formula  symmetry  method  E<sub>f</sub> [eV per atom]  experiment
KFeO<sub>2</sub>  Immm, #71  r2SCAN+U  -1.68  KFeO2 (Pbca): formation enthalpy = -691 kJ/mol (298 K, thermochemical tables)